Computed values

Calculations on TlKF2 in R-3m with DFT-PBEsol yield a calculated smallest direct gap of 3.485 eV.

With AM05, we obtain for CaHgSe2 in R-3m a calculated smallest direct gap of 0.987 eV.

Calculations on SrNiF6 in R-3 (cell parameters taken from CaNiF6) with DFT-HSE06 yield a calculated smallest direct gap of 4.401 eV.

With DSH+SOC, we obtain for HfTiRuPtSb2 in Cc (+2.4% [010] uniaxial strain, lateral dimensions fixed) a calculated smallest direct gap of 1.379 eV.

With DD-PBE0, we obtain for RbK4CuSb2 in R-3m a calculated smallest direct gap of 1.831 eV.

Calculations on MgCd4SeTe4 in Imm2 with B3PW91 yield a calculated smallest direct gap of 1.968 eV.

Calculations on Cd4MgZnSe5Te in Cm (under biaxial strain of -2% in the (001) plane) with DFT-HSE06 yield a calculated smallest direct gap of 1.611 eV, an energy relative to the unstrained cell of 4.902 meV/atom and a mean in-plane stress, positive in tension of -1.392 GPa.

Calculations on Cs3RbSe2 in P-4m2 with DFT-HSE06 yield a calculated smallest direct gap of 2.625 eV.

With WC, we obtain for InS in Pnnm (+0.5% biaxial strain in the (100) plane) a calculated smallest direct gap of 1.611 eV. Experimentally, unstrained InS (orthorhombic, Pnnm) has a smallest direct gap of 2.58 eV (single crystal, 10 K, optical absorption).

With DFT-HSE06, we obtain for LuInS2 in R3m a calculated smallest direct gap of 2.563 eV.

Calculations on ScGaAl2N4 in Cmmm (+2.4% [100] uniaxial strain, lateral dimensions fixed) with DFT-HSE06 yield a calculated smallest direct gap of 3.421 eV.

Calculations on Mg2CdZnSe4 in P-4m2 (under biaxial strain of -1% in the (110) plane) with DFT-PBEsol yield a calculated smallest direct gap of 1.542 eV.

With HSE06+D3, we obtain for AgC2N3 in Cmcm a calculated smallest direct gap of 4.727 eV.

With B3LYP, we obtain for BaSi6N8O in Imm2 (-3.6% (001) biaxial strain, out-of-plane dimension fixed) a calculated smallest direct gap of 6.391 eV.

With B3PW91, we obtain for Sr2HgO2Cl2 in C2/m (under biaxial strain of -0.5% in the (001) plane) a calculated smallest direct gap of 5.662 eV.

With DFT-HSE06, we obtain for Ba4Se3Te in I4/mmm a calculated smallest direct gap of 2.648 eV.